Simulation summary

BaIn₃ in Pm3̄m, no. 221 / DFT (PBEsol) / V/N 29.6 Å^3/atom
CsAuF4 in P4/mmm / SCAN / V/N 19.4 Å^3/atom
Rh₂₁CoPt₂ in Immm, no. 71 / DFT (r2SCAN) / V/N 13.8 Å^3/atom
monteponite (cadmium(II) oxide), +1% biaxial strain in the (001) plane / PET-OMat-S (machine-learned potential) / V/N 13.8 Å^3/atom; vs experiment: unstrained CdO (Fm-3m): volume 12.95 Å³/atom (diffraction)
inverse Heusler Mn₂CoGe in F4̄3m, no. 216 / MACE-MPA-0 (machine-learned potential) / V/N 11.9 Å^3/atom
W₂RuPd₂Si₄ in P3m1, no. 156 / DFT-LDA / V/N 15.9 Å^3/atom
NpZn3 in Pm-3m / DFT-LDA (remark: not the ground state) / V/N 17.9 Å^3/atom
Mg₂HgZnSe₄ in R3m, no. 160 / DFT (r2SCAN) / V/N 26.1 Å^3/atom
CsTaAs2O8 in C2/m, -0.5% biaxial strain in the (010) plane / PET-MAD-S 1.6 (machine-learned potential) / V/N 17.8 Å^3/atom
Ga₃Al₃N₅P in Pmm2, no. 25, -1.5% uniaxial strain along [010] / PET-OMat-S (machine-learned potential) / V/N 12.4 Å^3/atom
HfZrI₄Cl₂ in C2, no. 5 / r²SCAN+D3(BJ) / V/N 35.5 Å^3/atom
Ca2Cu2Cr2TeS5 in Pm / HSEsol / V/N 18.8 Å^3/atom
Fe4Co3 in I4/mmm, at 8 GPa / SevenNet-0 (machine-learned potential) / V/N 9.9 Å^3/atom
Zn₄SbP₃I₄ in Cm, no. 8 / PET-OMAD-S+D3(BJ) (machine-learned potential) / V/N 26.4 Å^3/atom
CrPd2Ag in P4/mmm, at 16 GPa / PET-OMat-S (machine-learned potential) / V/N 14.1 Å^3/atom
Ba2BiTaO6 in R-3 / DFT (PBEsol) / V/N 15.6 Å^3/atom